DFT results

According to r2SCAN+rVV10, La6RuSe5 (space group C2/m) has a mean atomic volume of 28.3 Å³ per atom.
According to r2SCAN, TiW (space group Pmma) has a mean atomic volume of 16.2 Å³ per atom.
At the r2SCAN level, BiCd3GaO6 (space group R3m) shows a mean atomic volume of 15.1 Å³ per atom.
According to r2SCAN, TaNb6Mo3 (space group P21/m) has a mean atomic volume of 17.2 Å³ per atom.
At the r2SCAN level, Cs3Rh2F9 (space group P63/mmc) shows a mean atomic volume of 19.8 Å³ per atom.
At the r2SCAN level, Na5GeP3 (space group P21/c) shows a mean atomic volume of 21.4 Å³ per atom.
At the r2SCAN level, Zn6VO4(PO4)3 (space group P1) shows a mean atomic volume of 12.9 Å³ per atom.
At the r2SCAN+rVV10 level, C16H15N (space group P21) shows a mean atomic volume of 9.1 Å³ per atom.
According to r2SCAN+U, Zn2CoAsO6 (space group C2/c) has a mean atomic volume of 10.1 Å³ per atom.
According to r2SCAN, V2PdN (space group R3m) has a mean atomic volume of 11.5 Å³ per atom.
At the r2SCAN level, LiSrP3O9 (space group P-1) shows a mean atomic volume of 12.5 Å³ per atom. As measured, it has a volume of 12.39 Å³/atom (296 K, diffraction).
According to r2SCAN+U, Sr3CaCu4O8 (space group Pmmm) has a mean atomic volume of 12.8 Å³ per atom.